DFT results

compound; symmetry; case; theory; remark; calculated energy band gap [eV]; experiment
monoclinic ordered In0.25Ga0.75Se; Cm, #8; -; r2SCAN+rVV10; -; 1.13; -
monoclinic ordered W0.5Mo0.5S2; Cm, #8; two-dimensional crystal, 1 ML; HSE06@PBE; -; 2.35; W0.5Mo0.5S2 (alloy, P63/mmc): optical gap 1.87 eV (1 layer, reflectance contrast at room temperature)
rhombohedral BiSbSeTe2; R3m, #160; two-dimensional crystal, thickness of 3 layers; HSE06; -; 0.51; -
LiNaAg2O2; C2/c; -; HSE06@PBE; -; 2.07; -
WMoTe2S2; -; sheet; HSEsol; -; 0.00; -
rhombohedral ScSbSeTe2; R3m, #160; two-dimensional crystal, 1 ML; PBE+D3(BJ); -; 0.85; -
wurtzite InP; P63mc; (11-20) surface, 4.2 Å film; HSE06@PBE; -; 2.70; InP (P63mc): band gap 1.42 eV (nanostructure, 300 K, photoluminescence)
orthorhombic MoSeTe; Pmma, #51; two-dimensional crystal, 1 ML; HSE06@PBE; -; 1.74; -
rhombohedral ordered Sn0.5Si0.5C(11-20) surface; R3m, #160; 10.0 Å thick; HSE06@PBE; -; 1.08; -
trigonal Hf3ZrS4Se4; P3m1, #156; two-dimensional crystal, thickness of 2 layers; PBE0@PBE; -; 2.10; -
tetragonal Pb2SnSe2Te(1 1 0) surface; I4/mmm, #139; 12.2 Å thick; HSE06; doubtful: the step to a band edge, which was taken from another method's bands, may not hold here; 0.56; -
hexagonal La2O3; P-3m1; (0001) surface, 6.0 Å film; HSE06@PBE; -; 5.41; bulk La2O3 (P-3m1): band gap 5.4 eV
WMoTe4; Pmma; sheet, 1 layer; HSE06@PBE; -; 1.50; -
wurtzite AlAs; P63mc; (10-10) surface, 6.9 Å film; HSE03; -; 2.07; bulk AlAs (zinc blende, F-43m): band gap 2.2 eV (300 K)
trigonal S; P3121, #152; -; r2SCAN+rVV10; -; 2.04; S (native sulfur, Fddd): band gap 2.6 eV (approximate)
rhombohedral La4HfTi3O14; R-3m, #166; -; PBE; -; 2.96; -